{"formula": "cubic Cs2TlScI6", "sg": "Fm-3m, #225", "xc": "r2SCAN", "electron DOS mass [m₀]": 12.024, "m*e along the lightest axis [m₀]": 5.234, "heaviest principal electron mass [m₀]": 5.234, "interband spacing to the next-higher band at the electron band edge [eV]": 0.25, "density of states effective mass of holes mdh [m₀]": 3.51, "lowest hole effective mass in any crystal direction [m₀]": 1.295}
{"formula": "rhombohedral Li2Pb2Te3", "sg": "R-3m, #166", "xc": "HSE06", "calculated minimum vertical gap between the valence and conduction bands [eV]": 1.71}
{"formula": "tetragonal SmCo2Si2", "sg": "I4/mmm, #139", "xc": "r2SCAN", "atomic volume [Å³/atom]": 14.9}
{"formula": "cubic CaMgPb2", "sg": "Fm-3m, #225", "case": "wavelength: 555, thickness: 10", "xc": "PBEsol", "smallest eigenvalue of the plasma frequency tensor [eV]": 7.72, "ratio of the second-largest to the largest principal plasma energy": 1, "R at 555 nm [%]": 49, "plasmonic figure of merit −ε′/ε″ at 555 nm": 0.41, "lightness index L*": 77, "a* value": 12}
{"formula": "tetragonal Rh3H8", "sg": "I4/mmm, #139", "xc": "r2SCAN", "total magnetic moment per atom [μB per atom]": 0.00}
{"formula": "tetragonal KMnSe2", "sg": "I-4m2, #119", "xc": "r2SCAN", "density ρ [g/cm3]": 3.92, "formation energy with respect to competing phases [meV per atom]": 115, "cohesive energy [eV atom⁻¹]": 3.26, "density of states at the Fermi energy [per eV per atom]": 0.40}
{"formula": "InS", "sg": "P4122", "xc": "r²SCAN+rVV10", "calculated bandgap energy [eV]": 0.93, "observed": "InS (Pnnm): band gap = 1.9 eV (single crystal, 300 K, optical measurements)"}
{"formula": "SrZnSb2", "sg": "Pnma", "xc": "r²SCAN+rVV10", "formation enthalpy [eV atom⁻¹]": -0.69}
{"formula": "orthorhombic gallium phosphate (GaPO4)", "sg": "Pnma, #62", "xc": "r2SCAN", "remark": "without LO-TO splitting", "highest optical phonon frequency at Γ [cm-1]": 1240}
{"formula": "KSr2Cu2Cl2", "sg": "P-6m2", "xc": "r2SCAN", "total magnetic moment per atom [μB per atom]": 0.00}
{"formula": "trirutile LiNbWO6", "xc": "HSE06", "calculated bandgap energy [eV]": 3.90}
{"formula": "Sr2In5Al", "sg": "P4/mmm", "case": "wavelength: 532, thickness: 10", "xc": "PBEsol", "smallest eigenvalue of the plasma frequency tensor [eV]": 6.06, "R at 532 nm [%]": 83, "plasmonic figure of merit −ε′/ε″ at 532 nm": 2.10, "lightness index L*": 93, "a* value": -1, "b* (yellowness/blueness)": 3}
{"formula": "BaGe", "sg": "Cmcm", "xc": "r2SCAN", "flat-surface absorptance averaged over the solar spectrum [%]": 60, "plasmonic figure of merit −ε′/ε″ at 633 nm": 0.00, "R at 633 nm [%]": 40, "T_vis (daylight, 10 nm thick film) [%]": 33, "polarised reflectance contrast ΔR at 633 nm [points]": 9, "ratio of the second-largest to the largest principal plasma energy": 0.69}
{"formula": "trigonal TiCu2P2", "sg": "P-3m1, #164", "xc": "r2SCAN", "intrinsic resistivity at 300 K [μΩ cm]": 30.3}
{"formula": "Li6ZnO4", "sg": "P42/nmc", "xc": "r²SCAN+rVV10", "density ρ [g/cm3]": 2.94, "formation energy with respect to competing phases [meV per atom]": -9, "cohesive energy [eV atom⁻¹]": 4.04}
{"formula": "InBi", "sg": "P4/nmm", "xc": "r²SCAN+rVV10, for the best-conducting or the mean polarisation", "lowest plasmon energy for the most conductive or the average polarisation [eV]": 11.62}